Simulation summary

BaZrP2O8 (space group P-3m1), Ge substituting for P, 1 in 6 by PW91 (remark: doubtful: it includes the strain energy of another functional's geometry) -> substitution energy 5.15 eV
zinc-blende CdS(110) slab, 10.4 Å slab by GGA-PBEsol -> ionization potential 5.95 eV; vs measured: CdS (phase not stated): ionisation energy = 6.7 eV (single crystal, (110) face, 1x1 surface)
Cs3Sn2PbBr9 (space group P-3m1, no. 164) by GGA-PBEsol -> density ρ 4.445 g/cm^3, mean nearest-neighbour distance 3.123 angstrom, lattice parameter a 8.195 angstrom, lattice parameter c 10.04 angstrom, average distance between Pb and its 6 nearest neighbours 2.936 angstrom, average distance between Sn and its 6 nearest neighbours 2.878 angstrom
KNaTiO3 (space group C2/c, no. 15) by SevenNet-0 (machine-learned potential) -> volume per atom 14.9 Å3/atom
TaSe2 (space group P6_3/mmc, no. 194), two-dimensional (2D) nanosheet, 2 layers thick by GGA-PBE -> electron work function 5.46 eV; vs measured: TaSe2 (P63/mmc): work function = 5.5 eV (film, 4 layers, in-situ ultraviolet photoemission)
GaAl2AsP2 (space group Imm2, no. 44) by GGA-PBE -> average distance between As and its 4 nearest neighbours 2.468 angstrom
Ti3GeN4O2 (space group P1, no. 1) by GGA-PBEsol -> calculated band gap 2.23 eV
rhombohedral BiI3 (space group R-3), sheet, 1 layer by revTPSS -> direction-averaged hole mass mh (harmonic mean) 1.632 m_0
WSeS (space group C2/m, no. 12), two-dimensional (2D) nanosheet, 1-layer slab by rev-vdW-DF2 -> E_vac − E_CBM 3.73 eV
SnPtS4 (space group C2/m, no. 12), two-dimensional (2D) nanosheet, 2 layers thick by GGA-PBE -> ionization potential 6.14 eV
Nb2C(10-10) slab (space group P-3m1, no. 164), 16.3 Å slab by GGA-PBE -> mean nearest-neighbour distance 2.172 angstrom, film thickness (nucleus to nucleus) 14.90 angstrom, shortest interatomic distance 2.102 angstrom
CdO (space group Fm-3m, no. 225), neutral cadmium-site vacancy, calculated in a cell of 32 atoms by GGA-PBEsol (remark: doubtful: the average over energy may be far from the value at the Fermi level itself, and can even change the other way) -> density of states within about 0.4 eV of the Fermi energy 0.329 states/eV per atom